First-principles data

Calculations on tetragonal NiSi2 (I4/mmm, #139) with PET-OMat-S (machine-learned potential) yield an energy relative to the fluorite phase of 356.0 meV/atom.
With MACE-MPA-0 (machine-learned potential), we obtain for rhombohedral Zn5S3Se2 (R3m, #160) a volume per atom of 21.6 Å3/atom.
With PBEsol, we obtain for rhombohedral Cd2Hg2ZnTe5 (R3m, #160) (ε_biax = +1.5% in the (0001) plane) a volume per atom of 34.5 Å3/atom.
With SevenNet-0+D3(BJ) (machine-learned potential), we obtain for trigonal MgCd2ZnS4 (P3m1, #156) a volume per atom of 23.0 Å3/atom.
Calculations on orthorhombic KAlF4 (Cmmm, #65) with MS2 (remark: doubtful: it includes the strain energy of another functional's geometry) yield an enthalpy of formation of -3.16 eV/atom.
With r2SCAN+rVV10, we obtain for orthorhombic AlB3N4 (Imm2, #44) an enthalpy of formation of -0.98 eV/atom.
Calculations on CuAu-type InGaAs2 with PET-OMAD-S+D3(BJ) (machine-learned potential) yield a volume per atom of 24.6 Å3/atom.
With PBE, we obtain for tetragonal Cd2SeS (P-4m2, #115) (-1% uniaxial strain parallel to [100]) an electron band mass of 0.09 m_0.
In experiments on HfO2 (P21/c), the highest zone-centre phonon is 773 cm⁻¹ (Raman scattering). With SCAN, we obtain for cubic HfO2 (Fm-3m) (remark: doubtful; without LO-TO splitting) a maximum zone-center phonon frequency (no LO-TO splitting) of 587 cm^-1.
With HSE06@PBE, we obtain for monoclinic SnSi3O8 (C2, #5) a calculated VBM–CBM gap of 5.43 eV.
Calculations on hexagonal HfTiSbP (P-6m2, #187) (P3m1 atomic arrangement with 5% mixed pairs) with r2SCAN yield a density of states N(E) averaged over approximately EF ± 0.4 eV of 0.345 states/eV per atom and a total energy with respect to the P63mc-ordered phase of 7.785 meV/atom.
With PET-MAD-S 1.6 (machine-learned potential), we obtain for hexagonal InTe (P6_3/mmc, #194) an E − E(I4/mcm) of 99.28 meV/atom.
In experiments on unstrained SiC (3C, F-43m), the smallest direct gap is 5.8 eV (X5v-X1c critical point transition, assigned with band calculation, reflectivity). Calculations on hexagonal SiC (P6_3mc, #186) (ε_biax = +1% in the (0001) plane) with HSE06@PBE yield a calculated direct band gap of 4.124 eV.
Calculations on rhombohedral ZrHfGeN (R3m, #160) with PET-MAD-S 1.6 (machine-learned potential) (remark: without LO-TO splitting) yield a maximum zone-center phonon frequency (no LO-TO splitting) of 518 cm^-1.
In experiments on CaF2 (Fm-3m), the formation enthalpy is -1221 kJ/mol, or -4.219 eV/atom (powder, 298 K, precipitation calorimetry). Calculations on cubic CaF2 with LDA yield an enthalpy of formation of -4.22 eV/atom.
Calculations on MgGaAlO4 (Imma) (-2.4% uniaxial strain along [100]) with PBE0@PBE yield a calculated VBM–CBM gap of 6.56 eV.
Calculations on orthorhombic TiW (Cmmm, #65) with PBE yield a volume per atom of 16.1 Å3/atom.
With PBEsol, we obtain for AuHgH3 (Pm-3m) a calculated VBM–CBM gap of 0.00 eV.
With PBE+D3(BJ), we obtain for orthorhombic MoReS4 (Pmma, #51) (+1.5% uniaxial strain parallel to [010]) a volume per atom of 17.1 Å3/atom.
Calculations on orthorhombic MoIrCoNi (Pmmm, #47) with PBEsol yield an enthalpy of formation of -0.10 eV/atom.
With PBEsol, we obtain for rhombohedral Zn3InScO6 (R3m, #160) ([11-20] axis strained by +3%, remaining dimensions unchanged) a directionally averaged hole effective mass (harmonic mean) of 1.540 m_0, an elastic strain energy of 7.390 meV/atom and a uniaxial stress (tension positive) of 6.543 GPa.
Calculations on orthorhombic BaSrZr2O6 (Amm2, #38) (ε_biax = -1.5% in the (001) plane) with rigid-ion Morse (force field) (remark: doubtful) yield an elastic strain energy of 7.253 meV/atom and an average in-plane stress (tensile positive) of -5.462 GPa.
In experiments on unstrained InGaO3 (P63/mmc), the volume is 11.42 Å³/atom (diffraction). Calculations on rhombohedral InGaO3 (R-3, #148) (ε_biax = +0.8% in the (0001) plane) with MACE-MPA-0 (machine-learned potential) yield a volume per atom of 11.7 Å3/atom.
With r2SCAN, we obtain for Mn3Co3Pt2 (P4mm) (remark: not the ground state) a net magnetic moment μ of 2.26 Bohr magnetons per atom.
Calculations on hexagonal MoTaTe4 (P-6m2, #187) (ε_biax = +1% in the (0001) plane) with rev-vdW-DF2 yield a volume per atom of 26.4 Å3/atom.
In experiments on Sb (Pm-3m), the volume is 31.55 Å³/atom (diffraction). With AM05, we obtain for simple cubic Sb a volume per atom of 28.7 Å3/atom.
With r2SCAN, we obtain for Ta4VCN4 (Cm) (+3% uniaxial strain along [001], other dimensions held) a density of states N(E) averaged over approximately EF ± 0.2 eV of 0.387 states/eV per atom, an elastic strain energy of 16.15 meV/atom and a uniaxial stress (tension positive) of 16.09 GPa.
With vdW-DF-cx, we obtain for orthorhombic Hf3N2O3 (Cmcm, #63) (-0.75% uniaxial strain parallel to [100]) an electron band mass of 0.86 m_0.
With PBEsol, we obtain for hexagonal Lu2InGaO6 (P-6m2, #187) a stiffness matrix element C33 of 233.1 GPa and a stiffness matrix element C44 of 81.59 GPa.
With r2SCAN, we obtain for hexagonal W3Mo5N8 (P-6m2, #187) (at 4 GPa) a volume per atom of 10.0 Å3/atom.
With PET-OMat-S (machine-learned potential), we obtain for a 2D slab of SnCuO2 (uniaxial strain εxx = -0.8%, x ∥ shortest lattice vector) an elastic strain energy of 0.327 meV/atom and a σ2D (uniaxial, tensile positive) of -0.361 N/m.
With r2SCAN, we obtain for HfTi5N6 (P-6m2) a density of 7.028 g/cm³, an average nearest-neighbour interatomic distance of 2.141 Å, a cell parameter a of 2.971 Å, a c-axis lattice parameter of 15.51 Å and a Ti-site bond length averaged over the 6 nearest neighbours of 2.138 Å.